Calculated properties

At the GLLB-SC level, Ge8SSe7 [Cm] shows an electron effective mass of 0.26 m_e. According to PBE, LaNi2Sn2 [P4/nmm] has a magnetic moment of 0.0 μB/atom. According to PET-OMat-S (machine-learned potential), GaAlN2 [P4/mmm] has a lowest optical phonon at the zone centre (negative if imaginary) of 220.3 cm⁻¹. At the PET-OMat-S (machine-learned potential) level, Ga5P3As2 [Cm] shows an elastic Debye temperature of 370.3 K. At the PBEsol level, HfZrNbN3 [P-3m1] ((0001) biaxial strain, ε = +3%) shows a volume of 12 Å³/atom. At the RPBE level, Tl2ClI [R-3m] shows a formation energy of -0.9 eV/atom. At the PBE level, Mg3Zn5O8 [Imm2] shows a volume of 13 Å³/atom. According to PBE, PtCoPd [P3m1] has a magnetic moment of 0.9 μB/atom. As measured, CuMnO2 (C2/m) has a volume of 11.38 Å³/atom (diffraction). At the WC level, CuMnO2 [C2/m] (remark: not the ground state) shows a volume of 11 Å³/atom. At the vdW-DF-C09 level, Pb2TiNbO6 [P4/mmm] shows a formation energy of -2.5 eV/atom. According to rev-vdW-DF2, hexagonal close-packed Pd ([1-100]–[0001] shear strain: +6.75%) has a density of states within about 0.2 eV of the Fermi level of 2.336 states/eV per atom, a mean Fermi velocity of 2.253 10⁵ m/s, an energy relative to the unstrained cell of 6.121 meV/atom and a shear stress of 1.831 GPa. At the PBE level, SiPN3 [Amm2] shows a static dielectric constant of 9. According to AM05, PtNi4CuAl6 [Pm] (+0.5% uniaxial strain along [010]) has a density of states within about 0.4 eV of the Fermi level of 0.329 states/eV per atom. At the CHGNet 0.3.0 (machine-learned potential) level, BaSrHfTiO6 [F-43m] shows a volume of 14 Å³/atom. According to PBEsol+D3, rock-salt SrTe [Fm-3m] has a volume of 35 Å³/atom. According to PBE, BaPbTi2O6 [P4mm] (remark: without LO-TO splitting) has a highest zone-center phonon of 794 cm-1.